Computed values

With PET-OMAD-S (machine-learned potential), we obtain for IrSn₂ [Fm3̄m] a volume of 21.2 Å³ per atom. When IrSn2 (Fm-3m) is measured, the volume is 21.22 Å³/atom (diffraction).
With DFT (PBEsol), we obtain for TiRu₃ [I4/mmm] (at the lattice parameters of TiAl₃) a mean distance to the nearest neighbour of 2.699 Å and a mean distance from the Ru site to its 12 nearest neighbours of 2.810 Å.
Calculations on RuWN [P4/nmm] (on the lattice of ZrWN) with r2SCAN meta-GGA yield a theoretical band gap of 0.00 eV.
Calculations on zinc-blende InP [F-43m] (+1.5% uniaxial strain along [001], other dimensions held) with DFT (PBEsol) yield an energy relative to the unstrained cell of 1.635 meV/atom and a uniaxial stress, positive in tension of 1.397 GPa.
Calculations on ScPt2Sn [Fm-3m] with MS2 yield a density of states within about 0.2 eV of the Fermi level of 0.487 states/eV per atom and a mean Fermi velocity of 6.676 10⁵ m/s.
Calculations on half-Heusler titanium cobalt antimonide [F4̄3m] (under 4 GPa pressure) with GW (G0W0@PBE) yield a theoretical smallest direct gap of 1.969 eV.
With PET-MAD-S 1.6 (machine-learned potential), we obtain for β-elemental tin [I4₁/amd] (remark: without LO-TO splitting) a top optical phonon of 116 cm⁻¹. In the lab, Sn (I41/amd) shows a highest zone-centre phonon of 125.1 cm⁻¹ (beta-Sn, body-centred tetragonal, 300 K, Raman scattering).
With DFT (PBEsol), we obtain for rock-salt CaO [Fm-3m] (+2.4% biaxial strain in the (001) plane) a hole mass (harmonic mean over directions) of 0.830 m_e, an energy relative to the unstrained cell of 10.87 meV/atom and a mean in-plane stress, positive in tension of 5.270 GPa.